Calculated properties

Crystal	Space group	Case	Method	Remark	Result	observed
RbCl	Pm-3m	+3% biaxial strain in the (111) plane	AM05	-	computed minimum direct band gap 4.728 eV	unstrained RbCl (Fm-3m): band gap = 8.3 eV
K2BaSi4	Ima2	+1.5% biaxial strain in the (001) plane	CHGNet 0.3.0 (machine-learned potential)	doubtful: it relaxed to a cell whose proportions differ from the given one's by over 8%	average volume per atom 31.0 Å3/atom	-
SnSiGe2O8	#2	(001)-plane biaxial strain: -0.5%	GW (G0W0@PBE)	-	computed energy band gap 4.04 eV	-
ordered Cd0.75Zn0.25Se	#8	-	LDA	-	bulk modulus K 63 GPa	-
TiSiO4	#3	ε_[010] = +0.8%, uniaxial	HSE06	-	computed energy band gap 5.75 eV	-
B2 IrAl	Pm-3m	at 8 GPa	LDA	-	average volume per atom 12.7 Å3/atom	-
PbSi4CGe4	R3m	at 3 GPa	rSCAN	-	density of electronic states g(E) within roughly 0.2 eV on either side of the Fermi level 0.210 states/eV per atom	-
CoPtNi2Al4	#139	-	EAM (force field)	-	elastic constant C11 55.41 GPa; elastic constant C12 111.7 GPa; elastic constant C13 116.5 GPa; elastic constant C33 174.6 GPa; elastic constant C44 57.71 GPa	-
Hf2Ni	#140	-	PBEsol	-	mass density 13.33 g cm⁻³; avg. NN distance r_NN 2.657 angstrom; unit-cell parameter a 6.349 angstrom; c-axis length 5.139 angstrom; average nearest-neighbor distance at the 15-coordinate Hf site 3.093 angstrom	a = 6.405, c = 5.252 Å
HfSiO4	#65	-	PBE	-	Voigt–Reuss–Hill shear modulus 127.8 GPa; E_Hill 325.7 GPa	HfSiO4 (I41/amd): Young's modulus = 297 GPa (powder, nanoindentation)
PbGeO3	#8	ε_[100] = -2%, uniaxial	PBE	-	E(ε) − E(0) 0.538 meV atom⁻¹; uniaxial normal stress (compression negative) -0.557 GPa	-
NaVS2	#12	(001)-plane biaxial strain: +4.5%, cell clamped out of plane	PBEsol	-	largest local spin magnetic moment μ_spin 1.677 μB; E(ε) − E(0) 28.17 meV atom⁻¹; average of the two in-plane principal stresses (tension taken as positive) 5.317 GPa	-
Sc2AlGaO6	#8	-	PBEsol	-	effective mass of electrons 0.57 m_e	-
Al2Ga2P3As	Pm	at 1.5 GPa	PET-MAD-S 1.6 (machine-learned potential)	-	average volume per atom 20.6 Å3/atom	-
Au3Bi3In2Sn	#156	(0001)-plane biaxial strain: +2%	PBE	-	density of electronic states g(E) within roughly 0.2 eV on either side of the Fermi level 0.453 states/eV per atom; average of the two in-plane principal stresses (tension taken as positive) 1.081 GPa	-
rocksalt SnTe	-	(001)-plane biaxial strain: -3%	r2SCAN	without LO-TO splitting	highest phonon wavenumber at q = 0 (without LO–TO splitting) 36 1/cm	unstrained SnTe (rock salt, Fm-3m): zone-centre TO phonon = 3.2 meV (4 K)